DFT results

| compound | space group | system | theory | remark | result | observed |
|---|---|---|---|---|---|---|
| tetragonal AsH4Br | P4/nmm | with the lattice vectors of PH4Br | rev-vdW-DF2 | doubtful | hole mass (harmonic mean over directions) 1.036 m_e | - |
| tetragonal Ca2Ti2O5 | P4/mmm | - | SevenNet-l3i5 (machine-learned potential) | without LO-TO splitting | highest zone-center phonon 559 cm-1 | - |
| monoclinic Ba2Bi2O5 | P2_1/c | uniaxial strain ∥ [010]: +0.75% | r2SCANh | - | calculated smallest direct gap 2.998 eV | - |
| tetragonal Ni4Ag | I4/m | - | EAM (force field) | - | bulk modulus 121 GPa | - |
| Zr2Au4Zn3 | C2/m | - | AM05 | - | density of states within about 0.2 eV of the Fermi level 0.438 states/eV per atom | - |
| tetragonal FeF2 | I4/mmm | - | GGA-PBEsol | - | volume 10.6 Å³/atom | FeF2 (P42/mnm): volume 12.17 Å³/atom (diffraction) |
| PtNi2In | I-4m2 | - | r2SCAN+rVV10 | - | density of states within about 0.2 eV of the Fermi level 1.262 states/eV per atom; mean Fermi velocity 2.390 10⁵ m/s | - |
| tetragonal PdMn | P4/mmm | - | MS2 | - | calculated band gap 0.00 eV | - |
| monoclinic Y2Mn2CSi2 | C2/m | ferromagnetically ordered | r²SCAN | doubtful: it includes the strain energy of another functional's geometry | formation energy -0.62 eV/atom | - |
| trigonal Ca2Ni3CuGaSi | P3m1 | - | GGA-PBEsol | - | volume 17.2 Å³/atom | - |
| tetragonal Ti5TaSb2 | P-4m2 | uniaxial strain ∥ [001]: +1% | AM05 | doubtful: the average over energy may be far from the value at the Fermi level itself, and can even change the other way | density of states within about 0.2 eV of the Fermi level 1.570 states/eV per atom | - |
| monoclinic Zr2Ta2NbCo | C2/m | uniaxial strain ∥ [001]: -1% | MS1 | - | density of states within about 0.2 eV of the Fermi level 0.730 states/eV per atom | - |
| AgBSe2 | C2/c | - | r²SCAN | - | formation energy -0.10 eV/atom | - |
| rhombohedral CH6BF4N3 | R3m | at 6 GPa | HISS | - | calculated band gap 8.13 eV | CH6BF4N3 (R3m) at ambient pressure: optical gap 6.42 eV (UV transmission cut-off edge) |
| ZrPbTe4 | Cmc21 | at 1.5 GPa | HSE | - | calculated band gap 0.35 eV | - |
| monoclinic Ni4Sn3Sb | Cm | - | PBEsol+DMFT | - | calculated band gap 0.00 eV | - |
| tetragonal MnCu14Sn | P4/mmm | - | PBEsol+SOC | - | magnetic moment 0.26 μB/atom | - |
| orthorhombic ordered Si0.5Ge0.4Sn0.1 | Imm2 | - | PET-OMat-S (machine-learned potential) | - | elastic Debye temperature 394.6 K | - |
| trigonal Ga2B4N5As | P3m1 | - | r2SCAN+rVV10 | - | density 4.307 g/cm³; mean distance to the nearest neighbour 1.799 Å; lattice constant a 2.653 Å; lattice constant c 20.72 Å; mean distance from the As site to its 3 nearest neighbours 2.024 Å | - |
| monoclinic BaSrSc2F10 | C2 | - | r²SCAN | - | calculated band gap 7.19 eV | - |
| Cu6ZnGa | P-6m2 | - | SOGGA11 | - | formation energy -0.07 eV/atom | - |
| cubic Tl2CdZnF6 | Fm-3m | - | r²SCAN | doubtful | hole mass (harmonic mean over directions) 1.506 m_e | - |
| Sc2BC2 | I4/mmm | -0.75% biaxial strain in the (001) plane | GGA-PBEsol | without LO-TO splitting | highest zone-center phonon 1320 cm-1 | - |
| orthorhombic Nb2TiN3 | Immm | - | GGA-PBEsol | - | density of states within about 0.2 eV of the Fermi level 0.436 states/eV per atom | - |